Computed values

formula, symmetry, case, experiment, method, remark, result
Ir3PdCa6Sr4, P1, -, -, r²SCAN+D3(BJ)+SOC, doubtful: it includes the strain energy of another functional's geometry, enthalpy of mixing ΔH_mix from the C2/m end members Sr2Ca3Ir2 and Sr2Ca3Pd2 -8.307 meV per atom
Pt3Cu2In, Cmmm, "(010) surface, 6.0 Å film", -, DFT-r2SCAN, -, work function 4.91 eV
Pb2CaBr6, -, "substitutional S on the Br site (SBr) (next to 3 Pb) in a sheet, 1 in 18", -, HISS, -, electron affinity 6.16 eV
β-silver gallium oxide, -, "substitutional Al on the Ga site (AlGa), 1 in 8", -, DFT-HSE06, doubtful: it includes the strain energy of another functional's geometry, ΔE_sub -2.98 eV
Al4NiRh2Ru, Amm2, -, -, TM, -, mean density of states in a window of roughly ±0.4 eV centred on E_F 0.312 states/eV per atom
NiAs-type CuSn, -, "substitutional Au on the Cu site (AuCu), 1 in 16", -, vdW-DF3-opt2, doubtful: it includes the strain energy of another functional's geometry, ΔE_sub -0.26 eV
nickel monosilicide, Pmmn, "substitutional Sb on the Si site (SbSi), 1 in 16", -, DFT-PBEsol, -, ΔE_sub 2.29 eV
(110)-oriented Sn3Ag2Se8 surface, C2/m, 13.0 Å film, -, N12, -, electron affinity 4.47 eV
Zn3Cd3S2TeSe3, Pm, -, -, DFT-PBEsol, -, average electron effective mass 0.08 m₀
SnV4C2Se, P-6m2, -, -, vdW-DF-C09, -, mean density of states in a window of roughly ±0.4 eV centred on E_F 0.744 states/eV per atom
(11-20)-oriented ScLuLa2O6 surface, P-6m2, 3.8 Å film, -, r²SCAN+D3(BJ)-ATM, -, electron affinity 1.69 eV
NbTa2HfC4, Pmm2, "neutral vacancy on the Nb sublattice (VNb), 32-atom cell, from the pure elements", -, DFT-PBEsol, doubtful, defect formation energy 5.24 eV
ScTeI, P3m1, -, -, r²SCAN+D3(BJ), -, cell volume per atom 33.3 A^3/atom
(0001)-oriented potassium calcium bromide surface, R-3, 14.3 Å film, -, DFT-HSE06, -, electron affinity 2.70 eV
HfZrTi2Te6, Pm, -, -, PET-OMat-S (machine-learned potential), -, G_VRH 28.57 GPa; E_VRH 70.71 GPa; highest Gamma-point phonon wavenumber of the calculated cell 266.4 cm^-1; enthalpy of mixing ΔH_mix from the P21/m end members ZrTiTe3 and HfTiTe3 -0.340 meV per atom; ν_H 0.238; isotropic aggregate V_P 3.426 km/s
AgMgCsS2, Cmme, -, -, DFT-r2SCAN, -, calculated largest energy gap near the Fermi level 2.805 eV; calculated energy of the lowest unoccupied state relative to the highest occupied state 2.805 eV
Ba5Ca, Amm2, "(010) surface, 8.5 Å film", -, BEEF-vdW, -, work function 2.58 eV
tetragonal palladium(II) oxide, P4_2/mmc, -, "a = 3.028, c = 5.348 Å (tetragonal, powder, secondary phase in LaFe0.65Co0.3Pd0.05O3 catalyst, XRD Rietveld refinement)", DFT-r2SCAN, -, lattice constant a 3.054 angstrom; lattice constant c 5.367 angstrom
In3SbSe2, I4/mmm, "neutral In on the Sb site (InSb), 30-atom cell, from the pure elements", -, DFT (LDA), doubtful: it includes the strain energy of another functional's geometry, defect formation energy 0.40 eV
In4AlP4Sb, Cm, -, -, sX-LDA, -, calculated bandgap 0.00 eV
Zn4SSe3, P-43m, "neutral interstitial Zn (Zn_{i}), 32-atom cell, from the pure elements", -, DFT-HSE06, doubtful: it includes the strain energy of another functional's geometry, defect formation energy 3.63 eV
CsHIF7, P-1, -, "a = 5.303, b = 8.163, c = 8.437 Å (120 K, X-ray diffraction, on the paper's own axes)", DFT-r2SCAN, -, lattice constant a 5.322 angstrom; lattice constant b 8.201 angstrom; lattice constant c 8.446 angstrom; calculated density 3.943 g/cc; average nearest-neighbor distance ⟨d_NN⟩ 1.781 angstrom; separation of the closest pair of atoms 1.000 angstrom
(10-10)-oriented AgLuTe2 surface, P-3m1, 11.1 Å film, -, HSE12s, -, calculated minimum direct band gap 1.475 eV
Y4CuZn2Ga, R-3m, -, -, r²SCAN+SOC, -, mean density of states in a window of roughly ±0.4 eV centred on E_F 0.733 states/eV per atom
(001)-oriented Sn2Pd4La surface, P4_2/mnm, 10.6 Å film, -, MACE-MPA-0 (machine-learned potential), -, surface energy 1.09 J m⁻²
(010)-oriented WLa2O6 surface, Pmn2_1, 8.8 Å film, -, TASK, -, ionisation energy 6.48 eV
SnAuBa, Imm2, -, -, DFT-r2SCAN, -, cell volume per atom 29.4 A^3/atom
ZnCaSrAs2, Cmc2_1, "substitutional S on the As site (SAs) (6-fold site), 1 in 12", -, DFT-HSE06, doubtful, ΔE_sub 0.01 eV
Ir2Ti3Ge3, P-62m, "neutral Ti on the Ir site (TiIr), 24-atom cell", -, DFT (LDA), "doubtful: the average over energy may be far from the value at the Fermi level itself, and can even change the other way", mean density of states in a window of roughly ±0.4 eV centred on E_F 0.717 states/eV per atom
(010)-oriented Mo3Hf2Si4 surface, P2_1/c, 10.0 Å film, -, DFT-r2SCAN, -, work function 3.78 eV
ZrSr2O4, Pbam, "substitutional As on the O site (AsO) (5-fold site), 1 in 16", -, DFT-PBEsol, -, calculated energy of the lowest unoccupied state relative to the highest occupied state 0.224 eV
(001)-oriented Sn13Fe2 surface, P-1, 15.7 Å film, -, DFT-PBEsol, -, surface energy 0.67 J m⁻²